Cs4GaI5 in I4 by AM05 (remark: doubtful: it includes the strain energy of another functional's geometry) -> E_form -1.33 eV/atom
Zn3SSeTe in Cm by HISS+SOC -> cell volume per atom 23.4 Å³/atom
CaZnCN in P4/nmm, no. 129 by LDA -> density of states within about 0.2 eV of the Fermi energy 0.234 states/eV per atom
PdNi3Si4 in Amm2, -1% biaxial strain in the (100) plane by PBEsol -> electron-phonon coupling constant λ 0.245, mean free path le of conduction electrons at 300 K 13.09 nm
Ba4SiGeTe8 in Pm, no. 6 by SCAN+rVV10 -> computed band gap Eg 0.85 eV
MgHgO2 in R-3m, no. 166, at a pressure of 8 GPa by G0W0+BSE (remark: doubtful: the reference from which the result counts may be unsound) -> lowest direct exciton binding energy 0.402 eV
CdZnGeSe4 in I-4, no. 82 by HSE06 -> computed min. direct gap 1.838 eV
wurtzite-derived Mg2PN3, under biaxial strain of -2% in the (100) plane by r2SCAN (remark: without LO-TO splitting) -> highest optical phonon frequency at Γ 1017 cm^-1
P2S3 in Pnma, no. 62 by rev-vdW-DF2 -> orientationally averaged effective hole mass (harmonic average) 0.610 m₀
cubic BaZrO3 by PBEsol -> highest Γ-point phonon frequency of the simulation cell 800.4 cm^-1
RbHS in P2_1/m, no. 11, in the unit cell of KHS by HSE06 -> average nearest-neighbour interatomic distance 1.886 angstrom, Rb-site bond length averaged over the 10 nearest neighbours 3.240 angstrom
MgHgSeTe in R3m, no. 160 by r2SCAN -> density 5.783 g/cm^3, average nearest-neighbour interatomic distance 2.692 angstrom, lattice parameter along the a axis 4.449 angstrom, lattice constant c 21.68 angstrom, Hg-site bond length averaged over the 4 nearest neighbours 2.767 angstrom
Ag2CuSnS4 in I-4, no. 82 by SevenNet-l3i5 (machine-learned potential) -> cell volume per atom 23.1 Å³/atom
Li2ZnIn2Se4S in Cm, no. 8 by r2SCAN -> static εr 8.8
L12 TiAl3 in Pm-3m by PET-OMAD-S (machine-learned potential) (remark: without LO-TO splitting) -> highest optical phonon frequency at Γ 337 cm^-1
In2Al2SbAs3 in P-4m2, +0.75% uniaxial strain along [001] by HSE06 (remark: without LO-TO splitting) -> highest optical phonon frequency at Γ 358 cm^-1
IrRu2 in Immm, no. 71 by MACE-MPA-0 (machine-learned potential) -> cell volume per atom 14.2 Å³/atom
CsKRbIrH6 in F-43m, no. 216 by LDA (remark: without LO-TO splitting) -> highest optical phonon frequency at Γ 2105 cm^-1
Cd4Hg4S7Se in P3m1 by PET-OMAD-S (machine-learned potential) (remark: without LO-TO splitting) -> highest optical phonon frequency at Γ 287 cm^-1
HgZn3S4 in R3m by r2SCAN (remark: doubtful) -> static εr 11.1
PbGe in P6_3mc, no. 186 by LDA -> density of states within about 0.2 eV of the Fermi energy 0.084 states/eV per atom
Ga5N3Sb2 in R3m, no. 160 by r2SCAN -> density of states within about 0.2 eV of the Fermi energy 0.213 states/eV per atom
TaRu2Pt in C2/m, no. 12 by HSE03 -> density of states within about 0.4 eV of the Fermi energy 0.521 states/eV per atom
wolframite InTaO4 in P2/c, no. 13, under biaxial strain of +0.5% in the (001) plane by vdW-DF3-opt1 -> cell volume per atom 12.2 Å³/atom; vs experiment: unstrained InTaO4 (P2/c): volume = 11.98 Å³/atom (diffraction)